Q: What does HSE06 with spin-orbit coupling where it matters, at 300 K give for trigonal KLiNb$_{2}$Se$_{4}$ (space group P$\bar{3}$m1)?
A: The density-of-states mass of the electrons in HSE06 is 2.75 mₑ.

Task: estimate the r²SCAN+rVV10 result for monoclinic Li$_{2}$Sn$_{2}$S$_{3}$ (space group C2/m).
Answer: formation energy -0.90 eV per atom

Task: estimate the r²SCAN result for the (0001) surface of trigonal Ti$_{2}$Ag$_{5}$B$_{2}$ (space group P$\bar{3}$m1).
Answer: surface energy 0.85 J/m²

Q: What does r²SCAN give for the (100) surface of orthorhombic MnGe$_{2}$O$_{6}$ (space group Pnnm)?
A: The surface energy is 1.11 J/m².

Q: What does PBEsol give for cubic MnFe$_{3}$Co$_{4}$ (space group Im$\bar{3}$m)?
A: The phonon-limited resistivity at 300 K along the best direction is 4.06 μΩ cm, the mean spin polarisation of a current that phonons alone scatter is 85 %, the size of the mean spin polarisation of a current that phonons alone scatter is 85 % and the largest spin polarisation along any direction of a current that phonons alone scatter is 85 %.

Q: What does r²SCAN give for cubic ScIr$_{2}$In (space group Fm$\bar{3}$m)?
A: The volume is 16.5 Å³ per atom.

Q: What does r²SCAN give for the (100) surface of tetragonal OsIr$_{3}$Al$_{4}$ (space group P4/mmm)?
A: The work function is 4.10 eV.

Q: What does r²SCAN give for monoclinic palladium diselenide?
A: The lattice thermal conductivity along a at 300 K by the Boltzmann equation in r2SCAN is 8.51 W/(m K), the lattice thermal conductivity along b at 300 K by the Boltzmann equation in r2SCAN is 4.93 W/(m K), the lattice thermal conductivity along c at 300 K by the Boltzmann equation in r2SCAN is 10.96 W/(m K), the free path beyond which half of the heat is carried at 300 K by the Boltzmann equation in r2SCAN is 47.9 nm, the mean lattice thermal conductivity with one isotope of each element at 300 K by the Boltzmann equation in r2SCAN is 8.61 W/(m K) and the share of the heat-carrying phonons' scattering that is by four-phonon collisions at 300 K by the Boltzmann equation in r2SCAN is 8.0 %.
Experimentally, PdSe2 (Pbca) has a thermal conductivity of 25.35 W/(m K) (nanostructure, 7.2 nm, in the basal plane, 295 K, micro-Raman thermometry).

Q: What does r²SCAN+rVV10 give for trigonal Sc<sub>2</sub>NaS<sub>3</sub> (space group P-3m1, #164)?
A: The least plasma energy over polarisations is 0.91 eV, the ratio of the second-greatest to the greatest of the three principal plasma energies is 1, the share of sunlight that a flat surface absorbs is 66 %, the transmittance of daylight through a film 10 nm thick is 88 %, the plasmonic quality −ε1/ε2 at 633 nm is 0.00 and the reflectance at 633 nm is 8 %.

Task: estimate the r²SCANh result for tetragonal lutetium tungstate (space group P$\bar{4}$2$_{1}$m).
Answer: volume 16.3 Å³ per atom

Q: What does rev-vdW-DF2 give for thallium(I) fluoride-II?
A: The density is 8.45 g/cm³ and the energy above competing phases is -206 meV/atom.
Measurements on it find a density of 8.36 g/cm³ (orthorhombic).

Task: estimate the r²SCAN result for orthorhombic Li$_{3}$C$_{20}$Cl (space group Cmmm).
Answer: magnetic moment 0.00 μB per atom

Q: What does DD-RSH-CAM with spin-orbit coupling give for cubic MgZnAl$_{4}$S$_{8}$ (space group F$\bar{4}$3m)?
A: The theoretical excess of the least direct gap over the band gap by DD-RSH-CAM is 0.00 eV.

Q: What does r²SCAN give for hexagonal ReB (space group P$\bar{6}$m2)?
A: The magnetic moment is 0.00 μB per atom.

Q: What does r²SCAN give for triclinic Be$_{6}$TiGe$_{2}$O$_{12}$ (space group P$\bar{1}$) (temperature: 300)?
A: The lattice thermal conductivity in its best direction at 300 K by the Boltzmann equation in r2SCAN is 26.01 W/(m K), the mean lattice thermal conductivity with one isotope of each element at 300 K by the Boltzmann equation in r2SCAN is 22.39 W/(m K), the share of the heat-carrying phonons' scattering that is by four-phonon collisions at 300 K by the Boltzmann equation in r2SCAN is 3.0 %, the free path beyond which half of the heat is carried at 300 K by the Boltzmann equation in r2SCAN is 126.7 nm, the lattice thermal conductivity along a at 300 K by the Boltzmann equation in r2SCAN is 20.93 W/(m K) and the lattice thermal conductivity along b at 300 K by the Boltzmann equation in r2SCAN is 20.22 W/(m K).

Q: What does G₀W₀@r²SCAN give for CaNbO3 (space group Pnma)?
A: The narrowing of the bands at the Fermi level by G0W0 from r2SCAN is 8 %, the occupied bandwidth by G0W0 from r2SCAN is 0.95 eV and the quasiparticle weight Z at the Fermi level by G0W0 from r2SCAN is 0.60.